First-principles data

We ran OFR2 on MgCd2ZnSe4 (P3m1) and found that its directional harmonic mean hole mass ⟨1/m_h*⟩⁻¹ is 0.340 m_e.

Measurements on Cs2LiYCl6 (Fm-3m) find a band gap of 7.5 eV (estimate from optical spectroscopy). When CLYC (CLYC) is calculated with GW (G₀W₀@PBE), the computed E_g (direct) is 7.740 eV.

We ran r²SCAN+SOC on Cs5HBr3F (Cm, no. 8) and found that its mean atomic volume is 41.0 Å³ per atom.

When Te2P2S (R-3m, no. 166) is calculated with PBEsol, the directional harmonic mean hole mass ⟨1/m_h*⟩⁻¹ is 0.246 m_e.

We ran PBEsol on ZrWGe (P-62m, no. 189) and found that its frequency of the lowest Γ-point optical mode (negative values denote imaginary frequencies) is 99.07 1/cm.

We ran r²SCAN on ordered In0.6Al0.4P (R3m, no. 160) and found that its directional harmonic mean hole mass ⟨1/m_h*⟩⁻¹ is 0.280 m_e.

We ran WC on half-Heusler TiCoSb (F-43m) and found that its computed E_g (direct) is 1.802 eV.

In experiments on MoTe2 (P63/mmc), the volume is 24.96 Å³/atom (diffraction). When 2H-molybdenum ditelluride is calculated with optB88-vdW, the mean atomic volume is 27.5 Å³ per atom.

When Sc2InAl3N6 (Pm, no. 6) is calculated with mTASK, the computed VBM–CBM gap is 2.48 eV.

We ran HSE12s on V2Pd (P4/nmm) (at 2 GPa) and found that its frequency of the lowest Γ-point optical mode (negative values denote imaginary frequencies) is -26.58 1/cm.

We ran HSE12s on LaPt3Al2 (P6/mmm, no. 191) (+6.75% shear strain between [0001] and [11-20]) and found that its computed VBM–CBM gap is 0.00 eV.

We ran r²SCAN+D3(BJ) on P2Te (P21/m) and found that its electronic DOS in a window of about ±0.2 eV centered on the Fermi energy is 0.040 states/eV per atom.

When ordered IrIn0.5Al0.5 (P4/mmm, no. 123) is calculated with MACE-MPA-0 (machine-learned potential), the frequency of the lowest Γ-point optical mode (negative values denote imaginary frequencies) is 71.20 1/cm.

When LiLa2C3O9F (P-6m2) is calculated with SevenNet-l3i5 (machine-learned potential) (remark: without LO-TO splitting), the highest Γ-point phonon frequency is 1447 1/cm.

We ran SOGGA11 on InAl4N2P3 (R3m) and found that its mean atomic volume is 17.2 Å³ per atom.

When CuAuCdSiTe4 (I-4, no. 82) is calculated with PBEsol, the mean atomic volume is 28.6 Å³ per atom.

We ran PBEsol on ordered AlP0.75As0.25 (P-4m2, no. 115) (+1.6% uniaxial strain along [100]) and found that its frequency of the lowest Γ-point optical mode (negative values denote imaginary frequencies) is 92.70 1/cm, its direction-averaged lattice contribution to the thermal conductivity at 300 K is 40.99 W/(m K), its lattice thermal conductivity perpendicular to the c axis at 300 K is 46.82 W/(m K), its lattice thermal conductivity κ_L along c at 300 K is 29.35 W/(m K) and its Tr(κ_L)/3 at 300 K with zero isotopic mass variance is 40.99 W/(m K).

When MgTiRuIr (F-43m, no. 216) (-2% biaxial strain in the (111) plane) is calculated with PBEsol+DMFT, the largest long-lived d-shell local moment in the paramagnetic state is 0.078 μB, the highest instantaneous on-site magnetic moment of the d electrons is 1.547 μB and the quasiparticle mass enhancement is 1.092.

We ran rSCAN on Hf3TiRh4P4 (P-43m, no. 215) and found that its ΔE_f is -1.11 eV per atom.

We ran HSE06 on SnPbSi2Se6 (P312, no. 149) and found that its computed E_g (direct) is 1.326 eV.

When BaSrAg2S2Se (Cm, no. 8) (at 2 GPa) is calculated with PBEsol, the frequency of the lowest Γ-point optical mode (negative values denote imaginary frequencies) is 58.83 1/cm.

We ran rVV10 on silver aluminum telluride (AgAlTe2) (P-4m2, no. 115) and found that its Θ_D (elastic) is 177.3 K.

We ran evGW@r²SCAN on H4GeNCl3 (R3) and found that its computed E_g (direct) is 5.645 eV.

We ran PBEsol on calcium hexafluorotitanate (CaTiF6) (Fm-3m, no. 225) and found that its static dielectric constant is 6.3.